Computed values

Formula & Symmetry & System & Functional & Remark & Result & expt. \\
\hline
AlAsGa$_{2}$Sb$_{2}$ & Imm2 & - & r2SCAN & - & reciprocal of the direction-averaged inverse hole effective mass 0.107 m_0 & - \\
TiVMoN3 & P3m1 & - & SevenNet-0 (machine-learned potential) & - & formation energy per atom -1.01 eV atom⁻¹ & - \\
ordered PbTe$_{0.75}$Se$_{0.25}$ & Pm-3m & - & PBEsol & - & wavenumber of the lowest-lying optical phonon at the Brillouin zone centre (negative if imaginary) -41.13 cm^-1 & - \\
SZn & P4$_{2}$/mnm & - & PBE & - & computed lowest direct bandgap 2.159 eV & SZn (sphalerite, F-43m): band gap 3.54 eV (298 K) \\
ordered CsI$_{0.5}$Br$_{0.5}$ & P4/mmm & - & PBE & - & total (electronic + ionic) dielectric constant 9.9 & - \\
Ca$_{3}$O$_{9}$SnZr$_{2}$ & P4/mmm & at a pressure of 3 GPa & r2SCAN & - & lattice parameter a 4.069 Å; unit-cell parameter c 12.15 Å; ρ 4.668 g/cc; mean NN distance 2.186 Å; average distance from the Ca site to its 12 nearest neighbors 2.873 Å & - \\
C$_{2}$SiTi & P-4m2 & - & PBE & - & incompressibility 180 GPa & - \\
ZnPbS2 & P4mm & - & optB88-vdW & without LO-TO splitting & highest-frequency Γ mode without LO–TO splitting 247 cm^-1 & - \\
TiSi3C3Sn & P3m1 & - & rVV10 & - & ρ 4.358 g/cc; mean NN distance 2.044 Å; lattice parameter a 3.122 Å; unit-cell parameter c 12.95 Å; Ti-site bond distance averaged over the first neighbor shell 2.699 Å & - \\
CoFeMn$_{2}$ & Fm-3m & - & PBEsol & - & single-crystal elastic constant C12 197.8 GPa; single-crystal elastic constant C44 159.5 GPa; max. atomic spin moment m$_{s}$ 2.275 μB; VRH Poisson's ratio 0.304; isotropic aggregate V$_{P}$ 6.630 km s⁻¹; aggregate shear-wave velocity V$_{S}$ 3.515 km s⁻¹ & - \\
Fe3AlB & Pm-3m & - & PET-OMat-S (machine-learned potential) & - & formation energy per atom -0.15 eV atom⁻¹ & - \\
AlMgO$_{4}$Sc & R3m & biaxial ε$_{∥}$ = +1.5%, (0001) plane & RPBE & - & computed lowest direct bandgap 4.319 eV & - \\
KSn2Cl5 & I4/mcm & - & PBE & doubtful & conduction-band effective mass 0.53 m_0 & - \\
SrGa2 & P6/mmm & - & PBEsol & - & total DOS at the Fermi energy 0.421 states/eV per atom; average Fermi velocity 5.867 10⁵ m/s & - \\
ordered CsPbCl$_{1.5}$Br$_{1.5}$ & P-4m2 & at a pressure of 4 GPa & r2SCAN & - & cell volume per atom 34.5 Å^3/atom & - \\
InGa2Sb3 & P3m1 & - & LDA & - & cell volume per atom 29.8 Å^3/atom & - \\
Ba$_{2}$Bi$_{3}$PPd$_{4}$ & P4mm & - & PBE & - & cell volume per atom 26.4 Å^3/atom & - \\
Pb2Ge2Se3Te3 & Cm & - & AM05 & doubtful: it includes the strain energy of another functional's geometry & formation energy per atom -0.14 eV atom⁻¹ & - \\
SnTe$_{8}$TiZr$_{2}$ & P2/m & +2% axial strain in the [100] direction & LDA & - & cell volume per atom 29.3 Å^3/atom & - \\
FeNiGe & P63/mmc & - & PBEsol & not the ground state & ρ 8.909 g/cc; mean NN distance 2.378 Å; lattice parameter a 4.015 Å; unit-cell parameter c 4.997 Å; average distance from the Ni site to its 11 nearest neighbors 2.523 Å & a = 4.016, c = 5.082 Å (MnGeNi type, hexagonal) \\
CaH$_{4}$O$_{4}$Zn & - & 2D sheet, strained -0.5% along both in-plane axes & GLLB-SC & - & computed lowest direct bandgap 7.030 eV & - \\
BiCr$_{6}$O$_{12}$Sb & F-43m & - & PBE+U & - & cell volume per atom 12.3 Å^3/atom & - \\
Al$_{2}$B$_{3}$GaN$_{6}$ & P3m1 & sheared by +1.5% between the [11-20] and [1-100] axes & r2SCAN & - & wavenumber of the lowest-lying optical phonon at the Brillouin zone centre (negative if imaginary) 109.9 cm^-1; ⟨ε$_{∞}$⟩ 4.756; n$_{∞}$ (orientational average) 2.181 & - \\
O$_{5}$TaV & P2$_{1}$/m & biaxial ε$_{∥}$ = -3%, (010) plane & r2SCAN & - & cell volume per atom 12.4 Å^3/atom & unstrained O5TaV (Pnma): volume 16.19 Å³/atom (diffraction) \\
Pb2HfZrO6 & P4/mmm & - & r2SCAN & - & computed lowest direct bandgap 2.912 eV & - \\
ordered AlSb$_{0.25}$As$_{0.75}$ & P-43m & - & BLYP & - & wavenumber of the lowest-lying optical phonon at the Brillouin zone centre (negative if imaginary) 92.78 cm^-1 & - \\
NbOTe & Pmn2$_{1}$ & - & PBE & doubtful: it includes the strain energy of another functional's geometry & formation energy per atom -1.23 eV atom⁻¹ & - \\
Ga$_{2}$O$_{4}$Zn spinel & - & under uniaxial strain of +3% in the [111] direction, other dimensions fixed & HSE06@PBE & - & computed band-gap energy 3.99 eV & - \\
alpha-GaPO4 & P3121 & - & RPBE & doubtful & reciprocal of the direction-averaged inverse hole effective mass 6.023 m_0 & - \\
δ-NNb & - & - & RPBE & - & cell volume per atom 11.0 Å^3/atom & volume 10.52 Å³/atom (diffraction) \\
Sr2FeOsO6 & P4/mmm & - & LDA & - & density of electronic states g(E) within roughly 0.2 eV on either side of the Fermi level 0.484 states/eV per atom; spin polarisation of the electronic states near the Fermi level 20.80 %; max. atomic spin moment m$_{s}$ 3.222 μB & - \\
Ba$_{2}$BiS$_{6}$Sb & C2/m & +1.5% axial strain in the [100] direction & SevenNet-0 (machine-learned potential) & - & strain energy per atom 0.741 meV atom⁻¹; longitudinal stress in uniaxial tension (+) or compression (−) 0.581 GPa & - \\